When orthorhombic Zr2NbCN2 (Imm2) is calculated with PET-MAD-S 1.6 (machine-learned potential), the heat of formation is -1.48 eV atom⁻¹.
We ran rVV10 on Mo-site Fe in orthorhombic WMoSSe3 (Pmn21) (on 1 of 4 sublattice sites) and found that its substitutional energy is 2.31 eV.
We ran PBE+D3 on the (110) H4NBr phase IV surface (14.0 Å thick film) and found that its ionization energy is 5.49 eV.
When an atomically thin sheet of PbGe3Se4 is calculated with r2SCAN (remark: doubtful), the ionization energy is 4.98 eV.
We ran r2SCAN on In-site Zn in rhombohedral indium fluoride (InF3) (R-3c) (on 1 of 8 sublattice sites) and found that its substitutional energy is 4.23 eV.
We ran PBEsol on the (001) surface of monoclinic lithium scandium telluride (LiScTe4) (P21/c) (3.5 Å thick film) and found that its mean distance to the closest neighbouring atom is 2.773 Å, its slab thickness d between the centres of the outermost atoms is 1.220 Å and its closest atom–atom distance is 2.767 Å.
When Ga-site Ge in calcite-type GaBO3 (R-3c) (on 1 of 8 sublattice sites) is calculated with PBEsol, the substitutional energy is 2.65 eV.
When the (100) monoclinic ordered Hf0.5Zr0.5Si surface (P21/m) (5.3 Å thick film) is calculated with PBE, the calculated VBM–CBM gap is 0.00 eV.
When a neutral O interstitial in HfZrSn2S4Se4 (P3m1) (36-atom cell, from the pure elements) is calculated with LDA (remark: doubtful: it includes the strain energy of another functional's geometry), the E_form is -1.72 eV.
When a thin film exposing the (111) face of NiCu2 intermetallic (about 13 Å thick, with platinum in place of the outermost copper) is calculated with PBEsol, the density of states within about 0.2 eV of the Fermi energy is 0.992 states/eV per atom, the spin polarization P close to the Fermi level is -55.16 % and the largest local spin magnetic moment μ_spin is 0.737 μB.
We ran PBE+D3 on a neutral S-on-Sb antisite (3-fold site) in Sb2S3 (C2/m) (30-atom cell, Sb-rich) (remark: doubtful: it includes the strain energy of another functional's geometry) and found that its E_form is 1.80 eV.
When a neutral missing P atom in rhombohedral lithium mercury phosphide (LiHgP) (R3m) (24-atom supercell at +3% equibiaxial strain parallel to (111), pure elements as reservoirs) is calculated with PBEsol+D3(BJ) (remark: doubtful: it includes the strain energy of another functional's geometry), the E_form is 1.58 eV.
When S-site Se in rhombohedral manganese sulfide (MnS) (R-3m) (on 1 of 14 sublattice sites) is calculated with r2SCAN, the total magnetization of the cell is 0.000 μB and the largest local spin magnetic moment μ_spin is 4.273 μB.
When the (11-20) surface of rhombohedral barium tin fluoride (BaSnF6) (R-3) (3.8 Å thick film) is calculated with PET-OMat-S (machine-learned potential), the surface formation energy is 0.21 J/m².
We ran PBEsol on the (110) surface of tetragonal magnesium cadmium oxide (Mg2CdO3) (I4/mmm) (8.9 Å thick film) and found that its EA is 3.21 eV.
When a neutral missing As atom in trigonal Ga2AlN2As (P3m1) (24 atoms per supercell) is calculated with LDA, the density of states within about 0.4 eV of the Fermi energy is 0.208 states/eV per atom.
We ran r2SCAN+D3(BJ) on the (001) body-centered tetragonal In surface (13.6 Å thick film) (remark: doubtful: it includes the strain energy of another functional's geometry) and found that its surface formation energy is 0.56 J/m². In experiments on In (I4/mmm), the mean surface energy is 0.674 J/m² (high temperature, near melting point).
When a (11-20) film of Ta2BP (about 8 Å thick (on the ordered crystal's own axes), with C for the outermost B) is calculated with r2SCAN+SOC, the calculated VBM–CBM gap is 0.00 eV.
When ScNbPS2 (R3m) is calculated with PBE+D3(BJ), the heat of formation is -1.29 eV atom⁻¹.
When a (100) film of WP (about 11 Å thick, with C for the outermost P) is calculated with revPBE, the calculated VBM–CBM gap is 0.00 eV.
We ran PET-OMAD-S (machine-learned potential) on the (11-20) rhombohedral InAlAsSb surface (R3m) (3.9 Å thick film) and found that its surface formation energy is 0.34 J/m².
We ran rev-vdW-DF2 on Mo-site Re (site 2 of 2) in hexagonal molybdenum tin sulfide (Mo3SnS8) (P-6m2) (with 16.7% rhenium) (remark: doubtful) and found that its total magnetization of the cell is 0.350 μB and its largest local spin magnetic moment μ_spin is 0.322 μB.
We ran r2SCAN on an atomically thin sheet of Bi4Sb2Te9 and found that its electron effective mass is 0.11 m₀.
We ran PBE on La substituting for Hf (8-fold site) in Hf3TiO8 (Fmm2) (1 in 6) and found that its length of lattice vector a is 7.281 Å, its b lattice parameter is 7.190 Å, its cell parameter along the c axis is 10.85 Å, its mean dopant-site bond length (CN = 8) is 2.445 Å and its volume change per atom is 6.207 %.
We ran LDA on a neutral missing Hf atom in SmSI-type HfNCl (biaxially strained by +1.6% in the (0001) plane (ordered-cell indices), supercell of 24 atoms, chemical potentials of the pure elements) (remark: doubtful: it includes the strain energy of another functional's geometry) and found that its E_form is 12.69 eV.
We ran LDA on the (311) surface of Cu (Fm-3m) (14.0 Å film) and found that its calculated VBM–CBM gap is 0.00 eV. Experiment gives bulk Cu (Fm-3m) a band gap of 0 eV (a metal, no gap).
We ran PET-OMat-S (machine-learned potential) on rhombohedral Hf2PtNiSn2 intermetallic (R3m) (remark: without LO-TO splitting) and found that its highest Γ-point phonon frequency is 218 cm⁻¹.
We ran LDA on the (110) surface of L10 FePt (P4/mmm) (9.5 Å film) (remark: doubtful: it includes the strain energy of another functional's geometry) and found that its surface formation energy is 2.78 J/m².
We ran PBE on rhombohedral MgZn4S3Se2 (R3m) and found that its length of lattice vector a is 3.967 Å and its cell parameter along the c axis is 48.66 Å.
When an atomically thin sheet of monoclinic VPtSSe3 (Pm) (1 ML) is calculated with LDA, the net magnetization is 0.13 μ_B/atom.
When the (11-20) rhombohedral Si2CGe surface (R3m) (6.9 Å thick film) is calculated with PBE, the density of states within about 0.2 eV of the Fermi energy is 0.281 states/eV per atom.
We ran HSEsol on tetragonal hafnium tin oxide (Hf3SnO8) (I-42m) (remark: doubtful: it includes the strain energy of another functional's geometry) and found that its mixing enthalpy with respect to P42/nmc HfO2 and P42/nmc SnO2 is -13.13 meV per atom.